Calculated properties

[vdW-DF-C09] Ga2AlAs2Sb(100) [Pmn2_1, #31], 8.2 Å thin film: theoretical band gap = 0.9 eV
[DFT-PBEsol] MgZnTe2(11-20) [R3m, #160], 6.6 Å thin film: theoretical band gap = 1.8 eV
[PW91] MgZnO2 [P3m1]: theoretical band gap = 1.8 eV [experiment: Mg0.5Zn0.5O (alloy): band gap 4.5 eV (film)]
[DFT-PBE] t-zirconia(100), 7.2 Å thin film: theoretical band gap = 3.5 eV [experiment: bulk ZrO2 (tetragonal, P42/nmc): band gap 5.8 eV]
[RPBE] wurtzite indium arsenide [P6_3mc, #186]: theoretical band gap = 0.0 eV [experiment: InAs (wurtzite, P63mc): band gap 0.44 eV (nanostructure, 300 K, polarized photocurrent spectroscopy)]
[HSE06@PBE] WMoO6 [Pm, #6]: theoretical band gap = 3.0 eV
[HSE06@PBE] Na4SeS [P4/mmm, #123]: theoretical band gap = 3.2 eV
[DFT (LDA)] SrCaTe2(110) [P4/mmm, #123], 12.9 Å thin film: theoretical band gap = 1.7 eV
[DFT-PBE] Ni2SiGe(010) [Pmc2_1, #26], 5.6 Å thin film: theoretical band gap = 0.0 eV
[r2SCAN+rVV10] CaMnSi(100) [P4/nmm, #129], 9.7 Å thin film: theoretical band gap = 0.0 eV
[DFT-r2SCAN] zabuyelite (lithium carbonate) [C2/c, #15], (001)-oriented surface, 11.2 Å thin film: theoretical band gap = 5.8 eV [experiment: bulk Li2CO3 (C2/c): optical gap 7.5 eV (roughly, between 7.1 and 7.6 eV by the onset's assumed shape, at 295 K, by reflection electron energy loss spectroscopy)]
[DFT-r2SCAN] HgZn3TeSe3 [Cm, #8]: theoretical band gap = 0.9 eV
[optB88-vdW] CdHg3STe3 [Pmm2, #25]: theoretical band gap = 0.0 eV
[PBEsol+D3(BJ)] AlBr3 [C2/m], sheet, 1 layer: theoretical band gap = 4.0 eV
[rSCAN] InGaSe2 [P63mc], sheet, 3 layers: theoretical band gap = 1.2 eV
[DFT (LDA)] GeSi2N4 [P21/m], (010) surface, 7.4 Å film: theoretical band gap = 1.0 eV
[SCAN] Y2PS [P4/mmm, #123]: theoretical band gap = 0.0 eV
[LDA (VWN)] rock-salt rubidium hydride: theoretical band gap = 2.5 eV [experiment: band gap 4.91 eV (powder, optical transmission)]
[DFT-r2SCAN] GeSb2Se4 [R-3m, #166]: theoretical band gap = 0.0 eV
[DFT-r2SCAN] MgHg2STe2 [P3m1], (11-20) surface, 8.9 Å film: theoretical band gap = 1.4 eV
[LAK] WMoTeS3, 2D sheet: theoretical band gap = 1.7 eV
[PBE+D3(BJ)] MgO (magnesium oxide) [F-43m, #216]: theoretical band gap = 3.6 eV [experiment: MgO (Fm-3m): band gap 7.77 eV]
[HSE06@PBE] Ge2N2O(010) [Cmc2_1, #36], 11.7 Å thin film: theoretical band gap = 2.9 eV
[DFT-HSE06] zinc-blende indium nitride: theoretical band gap = 0.4 eV [experiment: band gap 0.61 eV (zincblende, direct)]